Simulation summary

Compound, Symmetry, System, Theory, Remark, Volume per atom [A^3/atom], measured
tetragonal Ba2TiRuO6, "P4/mmm, No. 123", -, MACE-MPA-0 (machine-learned potential), -, 13.3, -
tetragonal ordered Hf0.5Zr0.5C, "P4/mmm, No. 123", -, r²SCAN+rVV10, -, 12.7, -
RuBC, P-6m2, -, GGA-PBE, not the ground state, 9.0, -
trigonal NbSn2S6, "P-3m1, No. 164", -, rev-vdW-DF2, -, 21.6, -
monoclinic Ga12P6BiSb4As, "Cm, No. 8", -, GGA-PBEsol, -, 23.9, -
trigonal InGa3Se3S, "P3m1, No. 156", at a pressure of 4.5 GPa, r²SCAN+D3(BJ), -, 22.4, -
rhombohedral ordered PbS0.5Se0.5, "R-3m, No. 166", +4.5% equibiaxial strain in (0001), GGA-PBEsol, -, 28.0, -
monoclinic La3YO6, "Pm, No. 6", -, r²SCAN, -, 15.7, -
tetragonal ZrGeO4 (zirconium orthogermanate), "I-4m2, No. 119", -, rigid-ion Morse (force field), doubtful: it relaxed to a cell whose proportions differ from the given one's by over 8%, 12.3, ZrGeO4 (I41/a): volume 10.41 Å³/atom (diffraction)
monoclinic IrCoNi2Si8, "P2/m, No. 10", -, MS2, -, 13.4, -
trigonal GeC (germanium carbide), "P3m1, No. 156", -4.5% equibiaxial strain in (0001), GGA-PBEsol, -, 11.0, -
GaSbP2, P-4m2, -, MACE-MPA-0 (machine-learned potential), -, 24.7, -
orthorhombic ordered Si0.5Ge0.5, "Imm2, No. 44", -1% equibiaxial strain in (001), SevenNet-0 (machine-learned potential), -, 21.8, -
monoclinic LiFeP2O7 (lithium iron(III) diphosphate), "P21, No. 4", +1.5% equibiaxial strain in (001), CHGNet 0.3.0 (machine-learned potential), -, 12.5, unstrained LiFeP2O7 (P21): volume 11.51 Å³/atom (diffraction)
TiVGa5, Pmc21, +2% biaxial strain in the (010) plane, r²SCAN, -, 16.2, -
L12 Pt3Sn, "Pm-3m, No. 221", -, GGA-PBE, -, 16.9, volume 16.00 Å³/atom (diffraction)
cubic MnCoGa2, "Fm-3m, No. 225", -, LDA, -, 11.5, volume 12.47 Å³/atom (diffraction)
tetragonal RuCuAl4, "I422, No. 97", uniaxial [110] strain of +1%, GGA-PBE, -, 15.6, -
Dy3Os6Ni2B6, Fmmm, -, GGA-PBE, -, 13.2, -
trigonal W2Mo, "P-3m1, No. 164", +1.5% equibiaxial strain in (0001), GGA-PBEsol, -, 15.9, -
2H-WSSe, -, +2% equibiaxial strain in (0001), optB88-vdW, -, 20.3, -
Ba2CaOsO6, Fm-3m, at 3 GPa, r²SCAN, -, 14.3, Ba2CaOsO6 (Fm-3m) at ambient pressure: volume 14.60 Å³/atom (diffraction)
monoclinic HfTaC2, "P2/m, No. 10", uniaxial [100] strain of +1.2%, SevenNet-0 (machine-learned potential), -, 11.9, -
orthorhombic PbZrO3 (lead(II) zirconate), "Amm2, No. 38", +1.5% equibiaxial strain in (100), RPBE, -, 15.7, unstrained PbZrO3 (Amm2): volume 14.36 Å³/atom (diffraction)